Calculated properties

formula & symmetry & case & functional & V/N [Å^3/atom] & observed \\
\hline
wurtzite InAs & P63mc & - & PBE & 29.6 & InAs (F-43m): volume = 27.79 Å³/atom (diffraction) \\
Ti2PbSiO8 & #156 & at 3 GPa & r²SCAN & 23.5 & - \\